DFT results

crystal; symmetry; theory; remark; result; experiment
rhombohedral As6Mg3Si3TeZn; #146; r2SCANh; -; "calculated least direct gap 2.27 eV; calculated band gap with spin-orbit coupling 2.14 eV; density 3.97 g/cm³; energy above competing phases 51 meV/atom"; -
orthorhombic rubidium cadmium germanide (Rb2CdGe); #63; DFT-HSE06; -; "calculated least direct gap 0.66 eV; calculated band gap with spin-orbit coupling 0.53 eV"; -
hexagonal BH3N3Nd; #176; DFT-HSE06; 4f levels left out; calculated least direct gap 3.79 eV; -
Zn2SnGeP4; I-4; DFT-r2SCAN; -; calculated least direct gap 1.55 eV; -
cubic magnesium sulfide (MgS2); #205; DFT-HSE06; -; calculated least direct gap 3.78 eV; -
Ca2AgNi2V2O8(AsO4); Ibca; r2SCAN+U; -; calculated least direct gap 2.35 eV; -
tetragonal AlRu4SiTaTi; #123; DFT-HSE06; -; "calculated least direct gap 0.57 eV; density 10.38 g/cm³; energy above competing phases 39 meV/atom"; -
CaN2; R-3m; vdW-DF3-opt2; -; calculated least direct gap 0.54 eV; -
YTaRu3OsSn2; Pmm2; DFT-HSE06; -; calculated least direct gap 0.49 eV; -
orthorhombic F2MoO; #63; r2SCAN+U+rVV10; -; calculated least direct gap 1.45 eV; -
monoclinic zinc gallium telluride (Zn9Ga4Te11); #6; DFT-r2SCAN; -; "calculated least direct gap 0.33 eV; calculated band gap with spin-orbit coupling 0.31 eV"; -
monoclinic Ca2Cu2I5O; #12; DFT-HSE06; -; calculated least direct gap 2.87 eV; -
orthorhombic BiKO6TiV; #28; DFT-HSE06; -; calculated least direct gap 3.36 eV; -
monoclinic potassium copper thorium sulfide (K2Cu2ThS4); #12; DFT-HSE06; -; calculated least direct gap 1.89 eV; optical gap 2.17 eV (at an unstated temperature, by optical spectroscopy)
Zn3HfTi2N6; P3m1; DFT-PBEsol; -; calculated least direct gap 1.24 eV; -
monoclinic ordered W0.5Mo0.5O3; #7; DFT-HSE06; -; calculated least direct gap 3.07 eV; -
monoclinic BBe2N4P; #7; DFT-HSE06; -; "calculated least direct gap 6.80 eV; density 3.35 g/cm³; energy above competing phases 27 meV/atom"; -
monoclinic nickel vanadium oxide (Ni11V2O16); #8; r2SCAN+U; -; calculated least direct gap 0.86 eV; -
monoclinic AlBS3; #9; DFT-HSE06; -; calculated least direct gap 3.80 eV; -
Be3AlAsTe3; Pmn21; HSEsol; -; "calculated least direct gap 2.52 eV; calculated band gap with spin-orbit coupling 2.15 eV; density 4.81 g/cm³; energy above competing phases 55 meV/atom"; -
trigonal Hf2O6Te; #162; DFT-HSE06; -; calculated least direct gap 3.25 eV; -
cubic ordered Mg0.25Cd0.75Te; #215; DFT-HSE06; -; calculated least direct gap 1.99 eV; -
trigonal ordered Mg0.5Zn0.5Te; #156; DFT-HSE06; -; "calculated least direct gap 2.01 eV; calculated band gap with spin-orbit coupling 1.39 eV"; -
orthorhombic O4SiZn2; #62; DFT-r2SCAN; -; calculated least direct gap 3.45 eV; O4SiZn2 (willemite, R-3): band gap 5.4 eV